Calculated properties

Mg6ZnO7 (space group R-3m) by MACE-MPA-0 (machine-learned potential) => volume 9.7 Å³/atom
Ge2Sc2Te5 (space group P-3m1) by DFT-LDA => hole mass (harmonic mean over directions) 0.663 m_e
L12-ordered Fe3Pt, under an applied pressure of 12 GPa by GGA-PBE (remark: without LO-TO splitting) => top optical phonon 302 cm-1
hcp Gd (space group P63/mmc) by PET-OMat-S (machine-learned potential) => lowest optical phonon at the zone centre (negative if imaginary) 63.04 cm⁻¹
Ag2ZnSiS4 (space group I-42m) by r2SCAN meta-GGA => energy of formation -0.59 eV/atom
monoclinic caesium dihydrogen phosphate (space group P2_1/m) by GGA-PBEsol (remark: doubtful: two programs disagree under PBEsol) => lowest optical phonon at the zone centre (negative if imaginary) -424.2 cm⁻¹
GaAlAsSb (space group P3m1) by SevenNet-0 (machine-learned potential) => shear modulus (Hill average) 21.20 GPa, Young's modulus (Hill average) 55.88 GPa, elastic constant C11 75.77 GPa, elastic constant C12 38.42 GPa, elastic constant C13 33.47 GPa, elastic constant C33 99.64 GPa
In3PAsSb (space group Cm), biaxial ε∥ = -1.2%, (001) plane by GGA-PBEsol => volume 29.5 Å³/atom
KNaSe (space group F-43m) by GGA-PBEsol => computed band gap 2.04 eV
WSiO4 (space group F-43m), under an applied pressure of 1.5 GPa by GGA-PBEsol => density of states within about 0.2 eV of the Fermi level 0.808 states/eV per atom
ordered Sn0.125Si0.875 (space group P-43m) by r2SCAN meta-GGA => volume 21.7 Å³/atom
anatase-type zirconium(IV) oxide, +1.5% uniaxial strain parallel to [001] by GGA-PBEsol => volume 14.3 Å³/atom; vs experiment: unstrained ZrO2 (P21/c): volume = 11.70 Å³/atom (diffraction)
Cd2AsCl (space group P3m1), -1% uniaxial strain parallel to [0001] by MACE-MPA-0 (machine-learned potential) (remark: doubtful: it relaxed to a cell whose proportions differ from the given one's by over 8%; without LO-TO splitting) => top optical phonon 206 cm-1
YTlTe2 (space group I4/mcm) by GGA-PBEsol (remark: without LO-TO splitting) => top optical phonon 184 cm-1
Ruddlesden-Popper Sr2ZrO4 (space group I4/mmm), under an applied pressure of 8 GPa by GGA-PBE => computed band gap 3.30 eV
wurtzite gallium mononitride (space group P6_3mc) by revPBE+D3(BJ) => bulk modulus 181 GPa; vs experiment: bulk modulus = 188 GPa (hexagonal)
cubic perovskite lanthanum aluminium oxide, biaxially strained by +2% in the (001) plane, cell otherwise fixed by revPBE+D3(BJ) (remark: without LO-TO splitting) => top optical phonon 672 cm-1
Al3SbP2 (space group Cc) by DFT-LDA (remark: doubtful) => mean electron mass 0.32 m_e
TaAg (space group P4/nmm), [110], [001] shear strain component = +4.5% by r2SCAN meta-GGA => density of states within about 0.2 eV of the Fermi level 0.786 states/eV per atom, mean Fermi velocity 4.228 10⁵ m/s, energy relative to the unstrained cell 8.848 meV/atom, shear stress 3.582 GPa
B2 ruthenium monoaluminide, uniaxial ε_[001] = -4.5%, ε⊥ = 0 by GGA-PBEsol => lowest optical phonon at the zone centre (negative if imaginary) 343.6 cm⁻¹
HfWTi2O8 (space group Cmmm), -2% uniaxial strain parallel to [100] by r2SCAN meta-GGA => volume 11.0 Å³/atom
In5GaSe6, two-dimensional (2D) nanosheet by PBE+rVV10L (remark: doubtful) => ionization energy 5.91 eV
Pd7Ga3 (space group C2/m) by WC => density of states within about 0.2 eV of the Fermi level 0.296 states/eV per atom
YNiGa3 (space group Cmmm) by GGA-PBEsol (remark: doubtful) => density of states within about 0.2 eV of the Fermi level 0.539 states/eV per atom